Simulation summary

At the DFT (r2SCAN) level, tetragonal BaIn$_{6}$Sn (space group P4/mmm, no. 123) shows a shear modulus of elasticity of 13 GPa and an E of 34 GPa. At the DFT (r2SCAN) level, tetragonal Fe$_{3}$Pt$_{4}$Cu (space group P4/mmm, no. 123) shows a shear modulus of elasticity of 86 GPa and an E of 229 GPa. At the r2SCAN+rVV10 level, triclinic Te$_{2}$O$_{3}$F$_{2}$ (space group P$\bar{1}$, no. 2) shows a shear modulus of elasticity of 25 GPa and an E of 60 GPa. According to DFT (r2SCAN), Li3NbO4 (space group I-43m) has a shear modulus of elasticity of 65 GPa and an E of 161 GPa. According to r2SCAN+rVV10, rhombohedral Al$_{6}$Ge$_{5}$ (space group R$\bar{3}$c, no. 167) has a shear modulus of elasticity of 50 GPa and an E of 123 GPa. According to DFT (r2SCAN), trigonal Sc$_{4}$In$_{2}$O$_{9}$ (space group P$\bar{3}$c1, no. 165) has a shear modulus of elasticity of 81 GPa and an E of 213 GPa. At the DFT (r2SCAN) level, In7AlP8 (space group F-43m) shows a shear modulus of elasticity of 36 GPa and an E of 92 GPa. At the r2SCAN+rVV10 level, CrB-type NdGa shows a shear modulus of elasticity of 33 GPa and an E of 83 GPa. According to DFT (r2SCAN), orthorhombic Sc$_{2}$Ta$_{3}$Ge$_{4}$ (space group Pnma, no. 62) has a shear modulus of elasticity of 93 GPa and an E of 232 GPa. According to DFT (r2SCAN), Sr3Pd2Sb3 (space group Cmcm) has a shear modulus of elasticity of 33 GPa and an E of 84 GPa. According to DFT (r2SCAN), cubic CuZr$_{4}$Se$_{8}$ (space group F$\bar{4}$3m, no. 216) has a shear modulus of elasticity of 26 GPa and an E of 67 GPa. At the DFT (r2SCAN) level, tetragonal ZrTaN$_{2}$ (space group P4/mmm, no. 123) shows a shear modulus of elasticity of 149 GPa and an E of 384 GPa. According to DFT (r2SCAN), face-centered cubic elemental ruthenium has a shear modulus of elasticity of 197 GPa and an E of 494 GPa. In experiments on Ru (P63/mmc), the shear modulus is 190.9 GPa (single crystal, 295 K) and the Young's modulus is 411.88 GPa. According to r2SCAN+rVV10, Ag3GeTe4 (space group Pm-3m) has a shear modulus of elasticity of 26 GPa and an E of 70 GPa. According to r2SCAN+rVV10, monoclinic CuScTe$_{2}$ (space group C2/m, no. 12) has a shear modulus of elasticity of 28 GPa and an E of 71 GPa. According to DFT (r2SCAN), Ca6Ga7O16 (space group I-43d) has a shear modulus of elasticity of 41 GPa and an E of 108 GPa.